{"compound": "YAgO2", "space_group": "R-3m", "method": "DFT-r2SCAN", "mh* along the heaviest direction [m0]": 2.52, "energy separation between the highest and second-highest valence bands at the VBM k-point [eV]": 0.63, "closest approach in energy of the next band to the lowest conduction band in the vicinity of the CBM [eV]": 3.14, "smallest energy separation to the next band among states near the valence band maximum [eV]": 0.53, "energy separation between the CBM and the opposite-spin conduction band edge [eV]": 0.00, "depth of the highest opposite-spin valence state below the valence band maximum [eV]": 0.00}
{"compound": "triclinic Br2 Ca1 I1 Na1", "space_group": "P-1", "method": "r2SCAN+rVV10", "mh* along the heaviest direction [m0]": 9.84, "energy separation between the highest and second-highest valence bands at the VBM k-point [eV]": 0.15, "closest approach in energy of the next band to the lowest conduction band in the vicinity of the CBM [eV]": 0.56, "smallest energy separation to the next band among states near the valence band maximum [eV]": 0.02, "energy separation between the CBM and the opposite-spin conduction band edge [eV]": 0.00, "depth of the highest opposite-spin valence state below the valence band maximum [eV]": 0.00}
{"compound": "tetragonal silicon diselenide", "space_group": "I-42d", "method": "r2SCAN+rVV10", "mh* along the heaviest direction [m0]": 1.16, "energy separation between the highest and second-highest valence bands at the VBM k-point [eV]": 0.67, "closest approach in energy of the next band to the lowest conduction band in the vicinity of the CBM [eV]": 0.00, "smallest energy separation to the next band among states near the valence band maximum [eV]": 0.32}
{"compound": "1T-tin diselenide", "method": "r2SCAN+rVV10", "mh* along the heaviest direction [m0]": 1.07, "energy separation between the highest and second-highest valence bands at the VBM k-point [eV]": 0.46, "closest approach in energy of the next band to the lowest conduction band in the vicinity of the CBM [eV]": 3.47, "smallest energy separation to the next band among states near the valence band maximum [eV]": 0.00}
{"compound": "rhombohedral Cd1 Ge2 O6 Zn1", "space_group": "R-3", "method": "DFT-r2SCAN", "mh* along the heaviest direction [m0]": 5.07, "energy separation between the highest and second-highest valence bands at the VBM k-point [eV]": 0.14, "closest approach in energy of the next band to the lowest conduction band in the vicinity of the CBM [eV]": 2.48, "smallest energy separation to the next band among states near the valence band maximum [eV]": 0.00, "energy separation between the CBM and the opposite-spin conduction band edge [eV]": 0.00, "depth of the highest opposite-spin valence state below the valence band maximum [eV]": 0.00}
{"compound": "tetragonal lutetium oxyiodide", "space_group": "P4/nmm", "method": "DFT-r2SCAN", "mh* along the heaviest direction [m0]": 4.69, "energy separation between the highest and second-highest valence bands at the VBM k-point [eV]": 0.21, "closest approach in energy of the next band to the lowest conduction band in the vicinity of the CBM [eV]": 0.00, "smallest energy separation to the next band among states near the valence band maximum [eV]": 0.00, "mean intralayer effective mass of holes with the r²SCAN functional [m0]": 0.47}
{"compound": "cubic tin selenide", "space_group": "P213", "method": "DFT-r2SCAN", "mh* along the heaviest direction [m0]": 0.24, "energy separation between the highest and second-highest valence bands at the VBM k-point [eV]": 0.01, "closest approach in energy of the next band to the lowest conduction band in the vicinity of the CBM [eV]": 0.00, "smallest energy separation to the next band among states near the valence band maximum [eV]": 0.00, "heavier-carrier mean m* [m0]": 0.33, "lab value": "SnSe (Pnma): hole mass = 0.35 m_e (photoemission)"}
{"compound": "ZnAlSbSe", "space_group": "Pmm2", "method": "a calculation of effective masses (r2SCAN on HSE06's structure, without spin-orbit coupling)", "remark": "or more", "mh* along the heaviest direction [m0]": 50}
{"compound": "orthorhombic O2 Sb2 Sr5", "space_group": "Pbam", "method": "r2SCAN+rVV10", "mh* along the heaviest direction [m0]": 1.18, "energy separation between the highest and second-highest valence bands at the VBM k-point [eV]": 0.08, "closest approach in energy of the next band to the lowest conduction band in the vicinity of the CBM [eV]": 0.09, "smallest energy separation to the next band among states near the valence band maximum [eV]": 0.00, "energy separation between the CBM and the opposite-spin conduction band edge [eV]": 0.00, "depth of the highest opposite-spin valence state below the valence band maximum [eV]": 0.00}
{"compound": "trigonal Ba1 In4 P4 Sr1", "space_group": "P-3m1", "method": "DFT-r2SCAN", "mh* along the heaviest direction [m0]": 0.51, "energy separation between the highest and second-highest valence bands at the VBM k-point [eV]": 1.15, "closest approach in energy of the next band to the lowest conduction band in the vicinity of the CBM [eV]": 0.38, "smallest energy separation to the next band among states near the valence band maximum [eV]": 1.01}
{"compound": "enargite-type copper selenophosphate", "method": "DFT-r2SCAN", "mh* along the heaviest direction [m0]": 1.40, "energy separation between the highest and second-highest valence bands at the VBM k-point [eV]": 0.09, "closest approach in energy of the next band to the lowest conduction band in the vicinity of the CBM [eV]": 0.32, "smallest energy separation to the next band among states near the valence band maximum [eV]": 0.01, "heavier-carrier mean m* [m0]": 0.68}
{"compound": "rhombohedral Cr2 S3 Sc2 Se3", "space_group": "R3", "method": "r2SCAN+rVV10", "mh* along the heaviest direction [m0]": 1.65, "energy separation between the highest and second-highest valence bands at the VBM k-point [eV]": 0.13, "closest approach in energy of the next band to the lowest conduction band in the vicinity of the CBM [eV]": 0.41, "smallest energy separation to the next band among states near the valence band maximum [eV]": 0.01}
{"compound": "trigonal Cd1 O6 Sb2", "space_group": "P-31m", "method": "DFT-r2SCAN", "mh* along the heaviest direction [m0]": 13.57, "energy separation between the highest and second-highest valence bands at the VBM k-point [eV]": 0.32, "minimum vertical separation between the two lowest conduction bands near the CBM [eV]": 4.05, "smallest energy separation to the next band among states near the valence band maximum [eV]": 0.05}
{"compound": "In2O2ICl", "space_group": "Pmm2", "method": "r2SCAN+rVV10", "remark": "or more", "mh* along the heaviest direction [m0]": 50}
{"compound": "orthorhombic ordered InI0.5Br0.5", "space_group": "Pmmn", "method": "r2SCAN+rVV10", "mh* along the heaviest direction [m0]": 1.00, "energy separation between the highest and second-highest valence bands at the VBM k-point [eV]": 0.21, "closest approach in energy of the next band to the lowest conduction band in the vicinity of the CBM [eV]": 0.59, "smallest energy separation to the next band among states near the valence band maximum [eV]": 0.00, "heavier-carrier mean m* [m0]": 0.27}
{"compound": "K3Sn2GeSb3", "space_group": "P3m1", "method": "r2SCAN+rVV10", "mh* along the heaviest direction [m0]": 1.08, "energy separation between the highest and second-highest valence bands at the VBM k-point [eV]": 0.41, "closest approach in energy of the next band to the lowest conduction band in the vicinity of the CBM [eV]": 0.92, "smallest energy separation to the next band among states near the valence band maximum [eV]": 0.24, "heavier-carrier mean m* [m0]": 0.36, "electron vs. hole anisotropy contrast": 68.9}
{"compound": "wolframite-type gallium tantalate", "method": "DFT-r2SCAN", "mh* along the heaviest direction [m0]": 4.62, "energy separation between the highest and second-highest valence bands at the VBM k-point [eV]": 0.30, "closest approach in energy of the next band to the lowest conduction band in the vicinity of the CBM [eV]": 0.02, "smallest energy separation to the next band among states near the valence band maximum [eV]": 0.00, "energy separation between the CBM and the opposite-spin conduction band edge [eV]": 0.00, "depth of the highest opposite-spin valence state below the valence band maximum [eV]": 0.00}
{"compound": "rhombohedral silver chromium diselenide", "space_group": "R3m", "method": "DFT-r2SCAN", "mh* along the heaviest direction [m0]": 1.21, "energy separation between the highest and second-highest valence bands at the VBM k-point [eV]": 0.00, "closest approach in energy of the next band to the lowest conduction band in the vicinity of the CBM [eV]": 0.81, "smallest energy separation to the next band among states near the valence band maximum [eV]": 0.00}
{"compound": "orthorhombic Br1 Cr2 I1 S2", "space_group": "Pmm2", "method": "r2SCAN+rVV10", "mh* along the heaviest direction [m0]": 3.75, "energy separation between the highest and second-highest valence bands at the VBM k-point [eV]": 0.32, "closest approach in energy of the next band to the lowest conduction band in the vicinity of the CBM [eV]": 0.01, "smallest energy separation to the next band among states near the valence band maximum [eV]": 0.06}
{"compound": "cubic Ba2 O6 Te1 Zn1", "space_group": "Fm-3m", "method": "r2SCAN+rVV10", "mh* along the heaviest direction [m0]": 2.17, "energy separation between the highest and second-highest valence bands at the VBM k-point [eV]": 0.00, "minimum vertical separation between the two lowest conduction bands near the CBM [eV]": 4.05, "smallest energy separation to the next band among states near the valence band maximum [eV]": 0.00, "energy separation between the CBM and the opposite-spin conduction band edge [eV]": 0.00, "depth of the highest opposite-spin valence state below the valence band maximum [eV]": 0.00}
{"compound": "CaBi2O4", "space_group": "I4/mmm", "method": "DFT-r2SCAN", "remark": "or more", "mh* along the heaviest direction [m0]": 50}
{"compound": "orthorhombic indium monotelluride", "space_group": "Cmc21", "method": "DFT-r2SCAN", "mh* along the heaviest direction [m0]": 1.48, "hole density-of-states effective mass [m0]": 1.46, "energy separation between the highest and second-highest valence bands at the VBM k-point [eV]": 0.02, "smallest energy separation to the next band among states near the valence band maximum [eV]": 0.00, "mean in-plane effective mass of holes mh* [m0]": 0.45, "lab value": "InTe (tetragonal, I4/mcm): hole mass = 0.26 m_e"}
{"compound": "orthorhombic boron thiophosphate", "space_group": "I222", "method": "DFT-r2SCAN", "mh* along the heaviest direction [m0]": 4.57, "energy separation between the highest and second-highest valence bands at the VBM k-point [eV]": 1.06, "closest approach in energy of the next band to the lowest conduction band in the vicinity of the CBM [eV]": 1.09, "smallest energy separation to the next band among states near the valence band maximum [eV]": 0.76, "limited m*_DOS for electrons (r2SCAN) [m0]": 1.50}
{"compound": "orthorhombic potassium peroxide", "space_group": "Cmce", "method": "DFT-r2SCAN", "mh* along the heaviest direction [m0]": 12.23, "energy separation between the highest and second-highest valence bands at the VBM k-point [eV]": 0.03, "closest approach in energy of the next band to the lowest conduction band in the vicinity of the CBM [eV]": 1.00, "smallest energy separation to the next band among states near the valence band maximum [eV]": 0.00}
{"compound": "rhombohedral In1 Lu1 S2", "space_group": "R-3m", "method": "DFT-r2SCAN", "mh* along the heaviest direction [m0]": 0.66, "energy separation between the highest and second-highest valence bands at the VBM k-point [eV]": 1.43, "closest approach in energy of the next band to the lowest conduction band in the vicinity of the CBM [eV]": 0.55, "smallest energy separation to the next band among states near the valence band maximum [eV]": 1.34}
{"compound": "monoclinic Cr1 Cs1 Se4 Sn1", "space_group": "Pm", "method": "r2SCAN+rVV10", "remark": "or more", "mh* along the heaviest direction [m0]": 50}
{"compound": "anti-Ruddlesden-Popper Ba4Sb2O", "space_group": "I4/mmm", "method": "r2SCAN+rVV10", "mh* along the heaviest direction [m0]": 4.47, "energy separation between the highest and second-highest valence bands at the VBM k-point [eV]": 0.00, "closest approach in energy of the next band to the lowest conduction band in the vicinity of the CBM [eV]": 0.43, "smallest energy separation to the next band among states near the valence band maximum [eV]": 0.00, "energy separation between the CBM and the opposite-spin conduction band edge [eV]": 0.00, "depth of the highest opposite-spin valence state below the valence band maximum [eV]": 0.00}
{"compound": "rhombohedral ordered In0.5Ga0.5Se", "space_group": "R3m", "method": "r2SCAN+rVV10", "mh* along the heaviest direction [m0]": 1.67, "energy separation between the highest and second-highest valence bands at the VBM k-point [eV]": 0.97, "closest approach in energy of the next band to the lowest conduction band in the vicinity of the CBM [eV]": 1.80, "smallest energy separation to the next band among states near the valence band maximum [eV]": 0.88, "heavier-carrier mean m* [m0]": 0.33}
{"compound": "Pb4AlSb3O13", "space_group": "R3m", "method": "DFT-r2SCAN", "mh* along the heaviest direction [m0]": 15.47, "energy separation between the highest and second-highest valence bands at the VBM k-point [eV]": 0.27, "closest approach in energy of the next band to the lowest conduction band in the vicinity of the CBM [eV]": 1.35, "smallest energy separation to the next band among states near the valence band maximum [eV]": 0.07, "energy separation between the CBM and the opposite-spin conduction band edge [eV]": 0.00, "depth of the highest opposite-spin valence state below the valence band maximum [eV]": 0.00}
{"compound": "Na2BaSnS4", "space_group": "I-42m", "method": "DFT-r2SCAN", "mh* along the heaviest direction [m0]": 1.42, "hole density-of-states effective mass [m0]": 2.08, "energy separation between the highest and second-highest valence bands at the VBM k-point [eV]": 0.22, "smallest energy separation to the next band among states near the valence band maximum [eV]": 0.15, "heavier-to-lighter carrier mean effective mass ratio": 2.73, "heavier-carrier mean m* [m0]": 1.35}
{"compound": "AcCrO3", "space_group": "Pm-3m", "method": "r2SCAN+rVV10", "mh* along the heaviest direction [m0]": 3.50, "energy separation between the highest and second-highest valence bands at the VBM k-point [eV]": 0.00, "closest approach in energy of the next band to the lowest conduction band in the vicinity of the CBM [eV]": 0.00, "smallest energy separation to the next band among states near the valence band maximum [eV]": 0.00}
{"compound": "tetragonal Ba2 O4 Po1", "space_group": "I4/mmm", "method": "a calculation of effective masses (r2SCAN on HSE06's structure, without spin-orbit coupling)", "remark": "or more", "mh* along the heaviest direction [m0]": 50}